Simulation summary

Formula, Space group, System, Functional, Remark, Result, lab value
ZrGe2SiO8, Imm2, at 4 GPa, LDA, -, calculated band gap 2.31 eV, -
tetragonal CeAuSb2, P4/nmm, -, PBEsol, -, lattice constant a 4.401 Å; lattice constant c 9.838 Å; density 10.12 g/cm³; mean distance to the nearest neighbour 3.004 Å, "a = 4.395, c = 10.318 Å (tetragonal, high-temperature parent phase, 7 K, synchrotron powder XRD)"
orthorhombic LaCu, Pnma, -, r²SCAN, -, formation energy -0.17 eV per atom, -
SnGe, F-43m, -0.5% biaxial strain in the (110) plane, PBE, -, density 5.314 g/cm³; mean distance to the nearest neighbour 2.685 Å; shortest distance from Ge to its first shell of neighbours 2.685 Å; longest distance from Ge to its first shell of neighbours 2.690 Å; strain normal to the (110) plane 0.318 %, -
CuPt-ordered In0.5Ga0.5As, -, -, PBEsol, -, formation energy -0.23 eV per atom, -
hexagonal MoReSe4, P-6m2, at 6 GPa, LDA, -, density of states within about 0.2 eV of the Fermi level 0.489 states/eV per atom, -
monoclinic ordered PdGe0.25Si0.75, Pm, -, LAK, doubtful: it includes the strain energy of another functional's geometry, formation energy -0.30 eV per atom, -
orthorhombic GeSn2ZnO4, Imm2, at 3 GPa, r2SCAN+rVV10, -, mean electron effective mass 0.32 electron masses, -
hexagonal LaScO3, P63/mmc, "+3% uniaxial strain along [0001], other dimensions held", PBE, -, calculated band gap 3.26 eV, unstrained LaScO3 (Pnma): band gap 6.0 eV (onset of optical conductivity)
tetragonal Na4MgTe2Cl2, I4/mmm, "-2.25% uniaxial strain along [110], other dimensions held", HSE06, "doubtful: the step to a band edge, which was taken from another method's bands, may not hold here", calculated smallest direct gap 1.995 eV, -
rhombohedral Sc2Ni2SnTe, R3m, at 3 GPa, PBEsol, -, change in volume -2.604 %, -
monoclinic PdNiTe2Se2, P2/m, -, LDA, -, formation energy -0.29 eV per atom, -
Al3Ta3As8, P-6, -, PET-OMat-S (machine-learned potential), -, formation energy 0.05 eV per atom, -
LiNbO3-type InFeO3, -, -, SevenNet-l3i5 (machine-learned potential), not the ground state, elastic constant C44 58.56 GPa; Poisson's ratio (Hill average) 0.335; longitudinal speed of sound in a polycrystal 6.308 km/s; transverse speed of sound in a polycrystal 3.144 km/s; elastic Debye temperature 461.5 K, -
monoclinic TiVGe2Si2, C2, -, PBEsol, -, formation energy -0.47 eV per atom, -
tetragonal FeMn2PtNi4, P4mm, -, MACE-MPA-0 (machine-learned potential), -, elastic constant C44 119.8 GPa; Poisson's ratio (Hill average) 0.260; longitudinal speed of sound in a polycrystal 5.087 km/s; transverse speed of sound in a polycrystal 2.898 km/s; elastic Debye temperature 418.2 K, -
Ga2InAlP4, P3m1, P3m1 order with 10% unlike pairs, PBE+D4, doubtful: it includes the strain energy of another functional's geometry, formation energy -0.40 eV per atom, -
monoclinic Au3Ag2In2Sn3, Pm, at 3 GPa, r²SCAN, -, volume 21.8 Å³ per atom, -
rhombohedral Zn3InGaO6, R3m, -3% uniaxial strain along [0001], PBE+D3(BJ), -, hole mass (harmonic mean over directions) 0.955 m_e, -
wurtzite ZnS, P63mc, -, PBE, -, lowest optical phonon at the zone centre (negative if imaginary) 67.01 cm⁻¹; mean electronic relative permittivity 5.845; long-wavelength refractive index (mean over directions) 2.418; birefringence (extraordinary less ordinary index) 0.024, "ZnS (phase not stated): electronic permittivity 5.1, refractive index 2.36 (at 600 nm); ZnS (wurtzite, P63mc): size of the birefringence 0.02"
cubic Ag2KVF6, Fm-3m, -, PBEsol, -, volume 16.0 Å³ per atom, -
tetragonal FeSb2O4, P42/mbc, -, PBE+U, -, largest spin moment on one atom 3.740 μB, "ordered moment 3.8 μB (for Fe, 4.2 K, neutron powder diffraction)"
monoclinic SnGe2SiO8, Pm, -3% uniaxial strain along [010], PBEsol, -, "hole mass (harmonic mean over directions) 1.361 m_e; energy relative to the unstrained cell 11.52 meV/atom; uniaxial stress, positive in tension -12.73 GPa", -
tetragonal AlBP2, P-4m2, -, RPBE+D3, -, lowest optical phonon at the zone centre (negative if imaginary) 190.2 cm⁻¹, -
trigonal ordered W0.5Mo0.5N, P-3m1, "+1% biaxial strain in the (0001) plane, other dimensions held", LDA, -, density of states within about 0.2 eV of the Fermi level 0.424 states/eV per atom; mean Fermi velocity 7.507 10⁵ m/s, -
Mg2MnOsO6, P21/c, -, PBE+U, -, volume 10.6 Å³ per atom, -
monoclinic InSbSTe2, Pm, -, PBEsol, -, volume 28.8 Å³ per atom, -
tetragonal LuTaO4, P-4m2, -, r²SCAN, -, formation energy -3.33 eV per atom, -
trigonal Nb2WMoS8, P3m1, +3% biaxial strain in the (0001) plane, PBEsol, doubtful, density of states within about 0.4 eV of the Fermi level 0.369 states/eV per atom, -
rhombohedral GeTe, -, -1.6% biaxial strain in the (0001) plane, LDA, without LO-TO splitting, highest zone-center phonon frequency 144 cm⁻¹, "unstrained GeTe (rhombohedral, R3m): highest zone-centre phonon 122 cm⁻¹ (A1 mode, Raman)"
Tl2Ga2SbBi3, Pm, -, optB88-vdW, doubtful: it relaxed to a cell whose proportions differ from the given one's by over 8%, formation energy 0.07 eV per atom, -
L10 NiCu, P4/mmm, -2.4% biaxial strain in the (001) plane, LDA, doubtful, density of states within about 0.2 eV of the Fermi level 1.009 states/eV per atom, -